Computed values

According to r2SCAN0, α-beryllium sulfate has a volume of 11.6 Å³/atom. When it is measured, the volume is 11.59 Å³/atom (diffraction).

At the BLYP level, Rb3Ta2AsS11 [Cc, monoclinic] (remark: it relaxed far from the starting structure) shows a lattice parameter a of 15.259 angstrom, a b of 13.917 angstrom, a lattice constant c of 10.211 angstrom and a β angle of 97.48 degrees.

According to vdW-DF2, AgAuTe4 [P2/c, monoclinic] has a volume of 33.8 Å³/atom. In the lab, it shows a volume of 27.76 Å³/atom (diffraction).

According to r2SCAN+D4, Sb2O3 [Fd-3m] has an enthalpy of formation of -1.43 eV per atom. As measured, Sb2O3 (Fd-3m) has a formation enthalpy of -708.8 kJ/mol (cubic, 298 K).

According to r2SCAN+D3, spinel zinc ferrite has a spin contribution to the Fe magnetic moment of 3.89 μB and a spin contribution to the O magnetic moment of 0.10 μB. In experiments on it, the ordered moment is 4 μB (for Fe, 4.2 K).

At the RPBE level, stibnite Sb2S3 [Pnma] (remark: it relaxed far from the starting structure) shows a high-frequency relative permittivity of 7.01. Experiment gives it an electronic permittivity of 7.2 (orthorhombic, in the basal plane).

According to revTPSS, Ni2TaAl [Fm-3m] has a lattice parameter a of 5.916 angstrom. In the lab, it shows a = 5.949 Å (Cu2MnAl type).

At the BLYP level, rock-salt SnTe [Fm-3m] shows a lattice parameter a of 6.598 angstrom. Experimentally, it has a = 6.32 Å (room-temperature powder XRD).

According to PBEsol, harmonic, on the crystal relaxed again in that, scheelite strontium tungstate (remark: without LO-TO splitting) has a highest phonon wavenumber at q = 0 (without LO–TO splitting) of 915 cm⁻¹. In the lab, it shows a highest zone-centre phonon of 921 cm⁻¹ (room-temperature Raman scattering).

At the HSE06+D3 level, sodium sulfate-V shows an enthalpy of formation of -1.97 eV per atom. Experiment gives it a formation enthalpy of -1387.1 kJ/mol, or -2.0537 eV/atom (298.15 K).

According to rev-vdW-DF2, CsTi3Bi5 [P6/mmm] has a magnetic moment per atom of 0.00 Bohr magnetons per atom.

At the r2SCAN+rVV10 level, CeNi2Al3 [P6/mmm, hexagonal] shows a longitudinal sound speed c_l of 6.19 km/s, a transverse speed of sound of 3.69 km/s and a characteristic Debye temperature Θ of 483 K.

According to HSE06+D3, Fe2As [P4/nmm] has a spin contribution to the Fe magnetic moment of 3.09 μB. As measured, Fe2As (P4/nmm) has an ordered moment of 2.05 μB (Cu2Sb type, for Fe, site M(II)).

According to HISS, zinc-blende cadmium telluride [F-43m, cubic] (on the r2SCAN+rVV10 structure) has a computed energy band gap of 1.90 eV. Measurements on it find a band gap of 1.5 eV (sphalerite, at Γ).

According to G0W0 from HSE06, 2H-WSe2 [P63/mmc] (on the r2SCAN+rVV10 structure) has a computed energy band gap of 1.58 eV. In the lab, it shows a band gap of 1.2 eV (2H).

According to PBE+U, inverse spinel magnesium ferrite [Imma, orthorhombic] has a lattice parameter a of 5.989 angstrom, a b of 5.995 angstrom and a lattice constant c of 8.446 angstrom.

At the TASK level, chalcopyrite CuInSe2 [I-42d] (on the r2SCAN structure) shows a computed energy band gap of 0.50 eV. In experiments on it, the band gap is 1.04 eV (chalcopyrite).

According to LDA, Mn4Nb2O9 [P-3c1, trigonal] has a volume of 10.7 Å³/atom. Experimentally, it has a volume of 11.74 Å³/atom (diffraction).

According to r2SCANh, Pb2NbO2(SeO3)2Cl [P21, monoclinic] (on the r2SCAN structure) has a computed direct gap E_g^dir of 3.61 eV.

At the MS2 level, InSb2Se4Br [C2/m, monoclinic] shows a volume of 28.0 Å³/atom. Experiment gives InSb2Se4Br (C2/m) a volume of 27.35 Å³/atom (293 K, diffraction).

At the PBE0 level, rock-salt manganese(II) oxide [Fm-3m, cubic] shows a spin contribution to the Mn magnetic moment of 4.25 μB. As measured, it has an ordered moment of 5 μB (for Mn, neutron diffraction).

At the PBE level, bismuth oxyiodate [Pca21, orthorhombic] shows an enthalpy of formation of -0.74 eV per atom.

At the optB88-vdW level, 3R-indium monoselenide shows an enthalpy of formation of -0.51 eV per atom. Experiment gives it a formation enthalpy of -118 kJ/mol (rhombohedral, 298 K).

At the HSE06+D3 level, molybdenum antimonide [Im-3m, cubic] shows a volume of 20.7 Å³/atom.

According to r2SCAN0, hashemite (barium chromate) has a C33 of 111 GPa, a C44 of 2.8 GPa and a C66 of 19.5 GPa.

At the MS2 level, AuGa2 [Fm-3m, cubic] shows a bulk modulus B_0 of 89 GPa.

According to PBE+U, manganese phosphorus trisulfide [C2/m, monoclinic] has an enthalpy of formation of -0.59 eV per atom.

According to BEEF-vdW, MgCr2O4 [Cmcm] has a computed direct gap E_g^dir of 1.39 eV. In the lab, MgCr2O4 (Fd-3m) shows a band gap of 3.47 eV (nanostructure, UV-vis absorbance).

According to PBEsol, ErFeO3 [Pnma] has a volume of 10.8 Å³/atom. Experiment gives it a volume of 11.15 Å³/atom (diffraction).

According to MS2, triniobium octabromide [R-3m, rhombohedral] has a volume of 27.4 Å³/atom. Experiment gives Nb3Br8 (R-3m) a volume of 25.64 Å³/atom (diffraction).

At the r2SCAN level, Tl2Hg3Te4 [C2/c] shows a volume of 34.0 Å³/atom. As measured, it has a volume of 31.42 Å³/atom (293 K, diffraction).

According to revPBE, GdMnO3 [Pnma] has a lattice parameter a of 5.998 angstrom, a b of 7.492 angstrom and a lattice constant c of 5.412 angstrom. Measurements on it find a = 5.318, b = 5.866, c = 7.431 Å (orthorhombic distorted perovskite (Pbnm), single crystal, Pbnm setting, on the paper's own axes).